Computed values

LDA predicts that MgCdZnS3 in Cm has a calculated VBM–CBM gap of 1.96 eV.
optB88-vdW gives Nb1 Si4 Ti3 in Pm, monoclinic a calculated VBM–CBM gap of 0.00 eV.
PET-OMat-S (machine-learned potential) gives Cu3 Ni2 Ru1 in P3m1, trigonal a lowest zone-centre optic mode frequency (negative when imaginary) of 57.89 cm⁻¹.
HLE17 gives Al1 K1 O4 Si1 in I-4, tetragonal a calculated VBM–CBM gap of 6.28 eV.
PET-OMAD-S (machine-learned potential) gives Ag1 Ga1 Hg2 Te4 in I-42m, tetragonal an incompressibility of 44 GPa.
PBEsol predicts that Pd1 Rh1 Sc2 in P4/mmm, tetragonal has an incompressibility of 137 GPa.
GFN1-xTB (tight binding) predicts that diamond (C) (uniaxially strained by -1% along [110]) has a cell volume per atom of 5.5 Å^3/atom. Measurements on unstrained C (Fd-3m) find a volume of 5.67 Å³/atom (293 K, diffraction).
PBEsol predicts that Ag2 Zn1 Zr2 in I4/mmm, tetragonal has a calculated VBM–CBM gap of 0.00 eV.